First-principles data

At the PET-OMAD-S (machine-learned potential) level, Ga2Al3As5 (space group #160) shows a formation energy of -0.38 eV per atom.
According to PBE, DyMnZn3 (space group #63) has a formation energy of -0.08 eV per atom.
According to MACE-MPA-0 (machine-learned potential), Ge7Si (space group P3m1) has a bulk modulus of 76 GPa.
At the r²SCAN level, ZrTiMo2Si8 (space group #6) shows a density of 5.181 g/cm³, a mean distance to the nearest neighbour of 2.495 Å, a lattice constant a of 7.090 Å, a lattice constant b of 3.536 Å, a lattice constant c of 7.308 Å and a β of the conventional cell of 103.6 °.
According to r²SCAN, rock-salt vanadium monocarbide (+1.6% equibiaxial strain in (001)) has a volume of 9.1 Å³ per atom. In the lab, unstrained VC (Fm-3m) shows a volume of 9.14 Å³/atom (diffraction).
According to PBE, Sn2Si2SO7 (space group Cm) has a formation energy of -1.69 eV per atom.
According to AM05, RuFe2Pd (space group #123) (remark: doubtful) has a density of states within about 0.4 eV of the Fermi level of 1.260 states/eV per atom and a largest spin moment on one atom of 2.787 μB.
At the MACE-MPA-0 (machine-learned potential) level, Ba3Y2O6 (space group #139) shows an elastic constant C44 of 27.26 GPa, a Poisson's ratio (Hill average) of 0.359, a longitudinal speed of sound in a polycrystal of 4.647 km/s, a transverse speed of sound in a polycrystal of 2.176 km/s and an elastic Debye temperature of 271.5 K.
According to r²SCAN+rVV10, orthorhombic magnesium germanium nitride (space group #33) (under biaxial strain of -3% in the (001) plane, other dimensions fixed) has a mean electron effective mass of 0.28 electron masses.
At the r²SCAN level, SnGe (space group #44) (under uniaxial strain of +2% in the [010] direction, other dimensions fixed) shows a density of states within about 0.2 eV of the Fermi level of 0.063 states/eV per atom, an energy relative to the unstrained cell of 3.291 meV/atom and a uniaxial stress, positive in tension of 1.935 GPa.
At the GFN1-xTB (tight binding) level, Ge3Si (space group P3m1) shows a lowest optical phonon at the zone centre (negative if imaginary) of 54.67 cm⁻¹.
At the PET-MAD-S 1.6 (machine-learned potential) level, TiNb2TaC4 (space group #10) (+0.8% equibiaxial strain in (010)) shows an energy relative to the unstrained cell of 2.183 meV/atom and a mean in-plane stress, positive in tension of 3.896 GPa.